Simulation summary

- Ge3C [P3m1]: PET-OMAD-S (machine-learned potential) volume 16.8 Å³ per atom
- ordered Nb0.5Ta0.5Si [Amm2]: PET-OMAD-S (machine-learned potential) volume 15.7 Å³ per atom
- Cu4Sc3GaO8 [P-3m1]: PBEsol volume 12.1 Å³ per atom
- ordered Zr0.25Ti0.75Si [Pm]: r2SCAN volume 15.5 Å³ per atom
- ordered ZnSe0.5Te0.5 [P3m1]: PBEsol+U volume 25.3 Å³ per atom
- β-nickel monoaluminide, under an applied pressure of 2.5 GPa: SCAN volume 11.4 Å³ per atom [experimental value: NiAl (Pm-3m) at ambient pressure: volume 11.96 Å³/atom (diffraction)]
- tetragonal germanium oxide, under uniaxial strain of +1% in the [001] direction: PET-OMat-S+D3(BJ) (machine-learned potential) volume 9.6 Å³ per atom [experimental value: unstrained GeO2 (P42/mnm): volume 9.22 Å³/atom (diffraction)]
- lead(II) selenide [Cmcm]: rVV10 volume 29.3 Å³ per atom [experimental value: PbSe (Fm-3m): volume 28.67 Å³/atom (298 K, diffraction)]
- InSbSTe2 [R3m]: PBE+D3(BJ) volume 28.3 Å³ per atom
- ordered SnSe0.5Te0.5 [Amm2], under biaxial strain of +3% in the (001) plane: LDA volume 29.3 Å³ per atom
- A-type lutetium(III) oxide [P-3m1]: PBEsol volume 12.6 Å³ per atom [experimental value: Lu2O3 (I213): volume 14.02 Å³/atom (diffraction)]
- InGa2N3 [Cm], under uniaxial strain of -1% in the [010] direction: GFN1-xTB (tight binding) volume 14.1 Å³ per atom
- SnGeSi [Imm2]: r2SCAN volume 25.4 Å³ per atom
- ordered W0.5Mo0.5SSe [Pm], under biaxial strain of +3% in the (001) plane: rev-vdW-DF2 volume 20.0 Å³ per atom
- MgGeSi [R3m]: PET-OMAD-S (machine-learned potential) volume 19.6 Å³ per atom
- ordered Sn0.1Si0.4Ge0.5 [Cm], under uniaxial strain of -1.5% in the [010] direction: PBEsol volume 22.3 Å³ per atom